DFT results

PdPtSe2 (Pmmm) / DFT-PBEsol / volume: 21.4 Å³/atom
Cu2AgAu (P2/m), constrained to the Pd2AgAu lattice / EAM (force field) (remark: without LO-TO splitting) / highest zone-center phonon frequency: 175 cm-1
Fe5Pb (P-3m1) / r2SCAN+SOC / net magnetic moment: 2.23 μB/atom
Ca2CdZnSe4 (R3m) / DFT (r2SCAN) / volume: 30.3 Å³/atom
CuPO4 (I-4), constrained to the CuAsO4 lattice / DFT (r2SCAN) / mean distance to the nearest neighbour: 1.596 Å / mean distance from the P site to its 4 nearest neighbours: 1.543 Å
Sc3BiSeTe5 (Cm), biaxially strained by +2% in the (100) plane / rVV10 / energy relative to the unstrained cell: 5.867 meV/atom / mean in-plane stress, positive in tension: 1.476 GPa
WPt5 (P-62m), at 6 GPa / CHGNet 0.3.0 (machine-learned potential) / volume: 15.3 Å³/atom
TiMoC (Cm) / DFT (r2SCAN) / phonon-limited resistivity at 300 K: 71.2 μΩ cm
Mo3Rh2Co (P-6m2), at 4 GPa / SCAN / density of states within about 0.2 eV of the Fermi level: 0.914 states/eV per atom / spin polarisation near the Fermi level: -5.61 % / largest spin moment on one atom: 1.217 μB
HfSnPtS6 (P3m1) / r2SCAN+rVV10 / density: 5.899 g/cm³ / mean distance to the nearest neighbour: 2.499 Å / lattice constant a: 3.607 Å / lattice constant c: 17.10 Å / mean distance from the Sn site to its 6 nearest neighbours: 2.557 Å
CsO4I (I41/amd) / DFT (LDA) (remark: doubtful) / hole mass (harmonic mean over directions): 2.535 m_e
BaSc2O2 (I4/mmm) / DFT (LDA) / formation energy: -2.50 eV/atom
Li7TaO6 (R3), +2.4% axial strain in the [0001] direction / DFT (r2SCAN) / lattice constant a: 5.481 Å / lattice constant c: 14.93 Å / density: 4.177 g/cm³ / mean distance to the nearest neighbour: 1.917 Å / shortest distance from O to its first shell of neighbours: 1.856 Å / longest distance from O to its first shell of neighbours: 2.076 Å
Ba2NiHg (R3m) / PET-OMat-S (machine-learned potential) / lowest optical phonon at the zone centre (negative if imaginary): 49.78 cm⁻¹
CoRu3 (C2/m) / MACE-MPA-0 (machine-learned potential) / volume: 13.3 Å³/atom
MgGa3 (Pm-3m) / DFT (r2SCAN) / volume: 17.6 Å³/atom
Sr2HfAlO6 (Fm-3m) / TM / computed band gap: 0.00 eV
WSSe (C2/m) / GFN1-xTB (tight binding) / density of states within about 0.2 eV of the Fermi level: 0.221 states/eV per atom
Mg3Au4Al (P4/mmm) / DFT (r2SCAN) / resistivity from phonons at 300 K (in the basal plane): 8.486 μΩ cm / resistivity from phonons at 300 K (along c): 10.88 μΩ cm / electron-phonon coupling constant λ: 0.542 / electrons' mean free path at 300 K: 11.58 nm
In3GaP4 (Pmm2), constrained to the In3GaAs4 lattice / DFT (r2SCAN) / computed smallest direct gap: 0.550 eV; vs experimental value: In0.75Ga0.25P (P63mc): band gap 1.6 eV (nanostructure, 10 K, photoluminescence assigned to band-to-band emission)
cubic boron monoarsenide / GLLB-SC / computed band gap: 1.73 eV; vs experimental value: band gap 1.82 eV (cubic (zinc blende), single crystal, 300 K, UV-visible absorption)
AgZnVO4 (I-4), biaxially strained by -0.8% in the (100) plane / DFT-PBEsol / volume: 14.9 Å³/atom
CoCuAl4 (R-3m) / MACE-MPA-0 (machine-learned potential) / bulk modulus: 98 GPa
MgZn2O3 (P3m1) / PBEsol on HSE06 bands with spin–orbit coupling / electron mobility at 300 K (mean over directions): 256.8 cm²/(V s) / electron mobility at 300 K (in the basal plane): 253.7 cm²/(V s) / electron mobility at 300 K (along c): 263.0 cm²/(V s) / electron mobility at 300 K (in the strained plane, on average): 253.7 cm²/(V s) / electron mobility at 300 K (normal to the strained plane): 263.0 cm²/(V s)